Calculated properties

When Cu (Fm-3m) is measured, the volume is 11.60 Å³/atom (diffraction). PBE+D3(BJ) predicts that Cu (space group Fm-3m) has a volume of 11.4 Å3/atom. SevenNet-0 (machine-learned potential) predicts that La2FeHfS6 (space group Fm-3m) has a ΔH_f of -1.41 eV/atom. DFT-PBE gives NaLiNb2Se6 (space group R3) a ρ of 4.757 g cm⁻³, a mean distance to the closest neighbouring atom of 2.512 angstrom, a lattice parameter a of 6.857 angstrom, a unit cell dimension c of 17.73 angstrom and a mean first-shell distance ⟨R⟩ for the Se site of 2.447 angstrom. DFT-PBE gives CuIn (space group R-3m) (at 20 GPa) a volume of 15.4 Å3/atom. DFT (LDA) predicts that Pt2Pd2GeSi3 (space group Pm) (ε_biax = -3% in the (001) plane) (remark: doubtful) has an E_strained − E_unstrained of 21.55 meV per atom. Experimentally, MnPtSb (F-43m) has an ordered moment of 4.02 μB (for Mn, XMCD sum rules). SCAN gives MnPtSb (space group F-43m) a spin polarization near E_F of 38.26 % and a largest local magnetic moment (spin contribution) of 4.064 Bohr magnetons. DFT-PBE gives Tm2Co17B3 (space group R-3m) a volume of 11.8 Å3/atom. Measurements on unstrained ZnO (P63mc) find a highest zone-centre phonon of 551.7 cm⁻¹ (single crystal, 10 K, inelastic neutron scattering). rigid-ion Morse (force field) gives B3 zinc monoxide (+1.6% axial strain in the [111] direction) (remark: without LO-TO splitting) a highest optical phonon frequency at Γ of 465 1/cm. MACE-MPA-0 (machine-learned potential) gives Hg2STe (space group P3m1) (remark: without LO-TO splitting) a highest optical phonon frequency at Γ of 202 1/cm. PBE+U predicts that Eu2NdCo3Ga (space group Cmcm) has a lattice parameter a of 4.245 angstrom, a lattice parameter b of 11.08 angstrom and a unit cell dimension c of 12.94 angstrom. DFT-PBE gives NbCo2Ni (space group P4/mmm) (in the NbCo2Al lattice) a mean distance to the closest neighbouring atom of 2.505 angstrom and a mean distance d_avg of the 8 nearest atoms from the Ni site of 2.434 angstrom. Experimentally, CaF2 (Fm-3m) has a volume of 13.50 Å³/atom (100 K, diffraction). DFT (r2SCAN) gives fluorite calcium difluoride a volume of 13.4 Å3/atom.